{"compound": "Sc10Te19", "space_group": "P42/n", "method": "r2SCAN+rVV10", "volume [Å³/atom]": 26.2}
{"compound": "Mg15Hf48ZnN16", "space_group": "Fmm2", "method": "r2SCAN", "volume [Å³/atom]": 17.6}
{"compound": "ScCuIn2", "space_group": "Cmcm", "method": "r2SCAN+rVV10", "volume [Å³/atom]": 19.4}
{"compound": "Mn2Ge", "space_group": "P6_3/mmc", "method": "r2SCAN", "volume [Å³/atom]": 14.4}
{"compound": "K2Ag2Zn15", "space_group": "R-3m", "method": "r2SCAN", "volume [Å³/atom]": 17.0}
{"compound": "Sr2YTaO6", "space_group": "P2_1/c", "method": "r2SCAN+rVV10", "volume [Å³/atom]": 14.0, "lab value": "volume 14.04 Å³/atom (293 K, diffraction)"}
{"compound": "FeNbTe2", "space_group": "P2_1/c", "method": "r2SCAN+rVV10", "volume [Å³/atom]": 23.8, "lab value": "volume 22.91 Å³/atom (293 K, diffraction)"}
{"compound": "HfTaC2", "space_group": "R-3m", "method": "r2SCAN+rVV10", "volume [Å³/atom]": 11.7}